Simulation summary

When Cs₂RbK₃TeS₂Se₃ in P1 is calculated with r2SCAN, the atomic volume is 39 A^3/atom. We ran HSE06 on ordered CuGaSe₁.₅S₀.₅ in C2 (at 3 GPa) and found that its atomic volume is 20 A^3/atom. We ran rev-vdW-DF2 on TaNiCu₂ in P4/mmm and found that its atomic volume is 13 A^3/atom. We ran PBEsol on BaRa₂PbF₈ in P4/mmm and found that its atomic volume is 20 A^3/atom. When LiZrSe₂ in P3̄m1 is calculated with PBEsol, the atomic volume is 19 A^3/atom. We ran PBEsol on MgAgScTe₃ in Cm and found that its atomic volume is 33 A^3/atom. We ran r2SCAN on ordered In₀.₈₇₅Al₀.₁₂₅P in F4̄3m and found that its atomic volume is 25 A^3/atom. When ordered SiTe₀.₅S₁.₅ in C2 is calculated with LDA, the atomic volume is 24 A^3/atom. When Zr₃RuPt₂ in P4/mmm is calculated with HSE06, the atomic volume is 18 A^3/atom. We ran LDA on CsI in P63/mmc and found that its atomic volume is 52 A^3/atom. As measured, CsI (Pm-3m) has a volume of 47.62 Å³/atom (diffraction). When MoRu₂Cu in I4/mmm is calculated with optB86b-vdW, the atomic volume is 14 A^3/atom. We ran MACE-MPA-0 (machine-learned potential) on TlIn₃P₂Bi₂ in C2 and found that its atomic volume is 33 A^3/atom. When PbGeS₂ in R3̄m is calculated with r2SCAN, the atomic volume is 23 A^3/atom. When Sc₄Co in I4/m (+1% equibiaxial strain in (100)) is calculated with HSE06, the atomic volume is 21 A^3/atom. When In₃GaAl₂N₆ in P3m1 (-2.4% equibiaxial strain in (0001)) is calculated with r2SCAN+D3(BJ)-ATM, the atomic volume is 13 A^3/atom. When SrAl₂GaSi in I4mm is calculated with rev-vdW-DF2, the atomic volume is 21 A^3/atom. When Cd₄Mg₂Se₅Te in P3m1 (at 0.5 GPa) is calculated with PBEsol, the atomic volume is 28 A^3/atom. We ran PBEsol on V2SiGe in P21 and found that its atomic volume is 13 A^3/atom. We ran optB88-vdW on SrCuAs in P63/mmc and found that its atomic volume is 23 A^3/atom. When ZrTi3N2 in Imma is calculated with AM05, the atomic volume is 13 A^3/atom. We ran r2SCAN on BaTiTa2O8 in P-3m1 and found that its atomic volume is 17 A^3/atom. We ran r2SCAN on TiRu5Si4 in P4/mmm and found that its atomic volume is 13 A^3/atom. We ran HSE06 on In₃Al₂N₄As in R3m (-2% equibiaxial strain in (101̄0)) and found that its atomic volume is 15 A^3/atom. We ran PBEsol on Be₃MgSeTe₃ in R3m and found that its atomic volume is 23 A^3/atom. When SnC₂N₄ in Pn3̄m is calculated with PBEsol, the atomic volume is 28 A^3/atom. We ran LDA on ordered In₀.₈Al₀.₂P in I4̄ and found that its atomic volume is 24 A^3/atom. We ran LAK on HgBe₃S₂Se₂ in Pmm2 (+1.6% equibiaxial strain in (001)) and found that its atomic volume is 19 A^3/atom. We ran HSE06 on Ga₂AlB₂N₅ in Cm and found that its atomic volume is 9 A^3/atom. We ran SevenNet-l3i5 (machine-learned potential) on Cs₆OTe₂ in P3̄m1 and found that its atomic volume is 44 A^3/atom. When AlSiCN in P3m1 (at 4 GPa) is calculated with LAK, the atomic volume is 10 A^3/atom. When Pd4GeSi in P4/mmm is calculated with MACE-MPA-0 (machine-learned potential), the atomic volume is 16 A^3/atom. When AgBaF3 in Pm-3m is calculated with PET-MAD-S 1.6 (machine-learned potential), the atomic volume is 18 A^3/atom.